Task: estimate the r²SCAN+U result for triclinic Li3Cr2O5 in P-1.
Answer: formation energy -2.29 eV/atom

Task: estimate the r2SCAN result for monoclinic PbBiVO5 in C2/m.
Answer: net magnetic moment 0.00 μB/atom

Q: What does r²SCAN+rVV10 give for tetragonal ordered CuIn0.5Ga0.5Se2 in I-4?
A: The density is 5.70 g/cm³, the energy above competing phases is 4 meV/atom and the cohesive energy is 3.64 eV/atom.

Q: What does HSE06 give for RbInO2 in R-3m?
A: The calculated band gap is 3.63 eV.

Task: estimate the PBE result for LiRuF6 in R-3.
Answer: volume 14.3 Å³/atom

Task: estimate the r2SCAN result for Li2ZnO2 in F-43m.
Answer: net magnetic moment 0.00 μB/atom

Q: What does r2SCAN give for rhombohedral LaLu4N5 in R-3m?
A: The bulk modulus is 170 GPa.

Task: estimate the r2SCAN result for orthorhombic Ta3MoB4 in Pmm2.
Answer: bulk modulus 306 GPa

Q: What does r2SCAN give for triclinic Ra2AgO3 in P-1?
A: The mass that the first step gives off as O2 is 2.6 %.

Task: estimate the r²SCANh result for tetragonal Sr2HfGeO6 in I4/m.
Answer: calculated least direct gap 6.34 eV, density 7.11 g/cm³ and energy above competing phases 7 meV/atom

Q: What does r2SCAN give for monoclinic LuCuTe2 in P2/m?
A: The density is 7.54 g/cm³, the energy above competing phases is 30 meV/atom and the cohesive energy is 4.16 eV/atom.

As measured, ThSiO4 (I41/amd) has a formation enthalpy of -2144 kJ/mol (powder, 298 K, oxide melt solution calorimetry).
Task: estimate the PBE result for tetragonal ThSiO4 (thorium silicate) in I4_1/a.
Answer: formation energy -3.27 eV/atom